DFT results

We ran PBEsol on triclinic GeN8Si4Sn (P1, No. 1) (+1.2% uniaxial strain along [100]) and found that its mean atomic volume is 10.8 Å^3/atom.
We ran GW (G0W0 from PBE) on triclinic S5Se3W4 (P1, No. 1) and found that its calculated smallest valence-to-conduction band gap at the same k-point is 1.501 eV.
We ran PBE on tetragonal GeO8SiZr2 (I-4, No. 82) (remark: doubtful) and found that its conduction-band effective mass is 1.37 mₑ.
When In4PAs2Sb (R3m) (+3% biaxial strain in the (0001) plane) is calculated with GFN1-xTB (tight binding), the mean atomic volume is 30.0 Å^3/atom.
When orthorhombic SSeV2 (Pmmn, No. 59) (-1.6% biaxial strain in the (010) plane) is calculated with PBEsol, the unit-cell parameter a is 3.157 Å, the lattice constant b is 6.203 Å, the lattice parameter c is 5.632 Å, the density is 6.411 g/cm^3, the mean NN distance is 2.344 Å and the shortest center-to-vertex distance in the S coordination polyhedron is 2.286 Å.
In experiments on unstrained CoFe (Pm-3m), the volume is 11.66 Å³/atom (diffraction). We ran PBE on B2 CoFe (-2% biaxial strain in the (001) plane) and found that its mean atomic volume is 11.3 Å^3/atom.
We ran PET-OMAD-S (machine-learned potential) on tetragonal C2TaV (P4/mmm, No. 123) and found that its c44 is 123.4 GPa.
Experimentally, unstrained ZrOS (cubic, P213) has a density of 4.87 g/cm³. When cubic zirconium oxysulfide (+0.75% biaxial strain in the (001) plane) is calculated with PBEsol, the density is 5.013 g/cm^3, the mean NN distance is 2.244 Å, the shortest center-to-vertex distance in the O coordination polyhedron is 2.076 Å, the maximum first-shell O–neighbour separation r_max is 2.082 Å and the strain perpendicular to the (001) plane is -0.773 %.